In2Ga3Al2As7 in P1, neutral missing As atom (next to 3 Al and 1 In), periodic cell with 28 atoms / HSE / theoretical largest energy gap near the Fermi level: 0.424 eV / theoretical HOMO-LUMO gap: 0.000 eV
TiSnSe4 in C2/m / LDA / DOS within ~0.2 eV of EF: 0.368 states/eV per atom
NbMoS3Se in P3m1, Cl substituting for Se, 1 in 4 / PBE+D3(BJ) / DOS within ~0.4 eV of EF: 0.283 states/eV per atom
(100) SrAl4 surface in I4/mmm, 4.4 Å thick film / GGA-PBE / workfunction: 3.3 eV; vs measured: SrAl4 (body-centred tetragonal, I4/mmm): work function 3.05 eV (film, (001) face, UPS secondary electron cutoff)